Simulation summary

At the HSE06@PBE level, LiBPbO$_{4}$ (I$\bar{4}$, tetragonal) (in the LiBGeO$_{4}$ lattice) shows a calculated E$_{gap}$ of 3.22 eV.
According to GW (G0W0@PBE), AlBN$_{2}$ (P3m1, trigonal) has a calculated E$_{gap}$ of 5.57 eV.
When SiC (3C, F-43m) at ambient pressure is measured, the band gap is 2.3 eV (indirect). At the GW (G0W0@PBEsol) level, 3C-silicon carbide (F$\bar{4}$3m, cubic) (under an applied pressure of 5 GPa) shows a calculated E$_{gap}$ of 2.22 eV.
According to HSE06, In$_{2}$ScN$_{3}$ (P$\bar{3}$m1, trigonal) has a calculated E$_{gap}$ of 2.35 eV.
In the lab, SrPd2As2 (I4/mmm) shows a band gap of 0 eV (a metal, no gap). According to r²SCAN, SrPd2As2 (I4/mmm) has a calculated E$_{gap}$ of 0.00 eV.
In the lab, SiO2 (amorphous, fused silica) at ambient pressure shows a band gap of 8.9 eV. At the HSE06@PBE level, beta-cristobalite silicon dioxide (I$\bar{4}$2d, tetragonal) (under an applied pressure of 2 GPa) shows a calculated E$_{gap}$ of 7.96 eV.
According to HSE06@PBE, Br3CsMg (P63/mmc, No. 194) has a calculated E$_{gap}$ of 5.41 eV.
As measured, unstrained MgSe (zinc blende, F-43m) has a band gap of 4.05 eV (300 K). According to PBE, B4 magnesium selenide ((0001) in-plane biaxial strain of +2%) has a calculated E$_{gap}$ of 2.44 eV.
At the PBEsol level, Os$_{2}$Al$_{3}$ (I4/mmm, tetragonal) shows a calculated E$_{gap}$ of 0.00 eV.
In experiments on unstrained BaS (rock salt, Fm-3m), the band gap is 3.8 eV (indirect). According to GW (G0W0@PBE), BaS (Fm-3m) (on the lattice of PbS) has a calculated E$_{gap}$ of 2.70 eV.
According to GW (G0W0@PBE), CaCdC2O6 (R-3) has a calculated E$_{gap}$ of 6.05 eV.
Measurements on CuBr (F-43m) find a band gap of 2.94 eV (cubic, 293 K). According to PBE, zinc blende cuprous bromide has a calculated E$_{gap}$ of 0.37 eV.